Calculated properties

Calculations on Au₂TiF₆ (P-31m, #162) with PBEsol+U yield a mean atomic volume of 13.7 Å^3/atom. Calculations on BaIrO₂ (Cmcm, #63) (biaxially strained by -1% in the (010) plane) with HSE12s yield a mean atomic volume of 16.8 Å^3/atom. Calculations on Ba₂MnZnO₂SeS (P3m1, #156) (ferromagnetic order) with r²SCAN yield a mean atomic volume of 22.7 Å^3/atom. In experiments on unstrained NaZnSb (P4/nmm), the volume is 24.61 Å³/atom (diffraction). Calculations on sodium zinc antimonide (P4/nmm, #129) (biaxially strained by +3% in the (001) plane) with GGA-PBEsol yield a mean atomic volume of 24.7 Å^3/atom.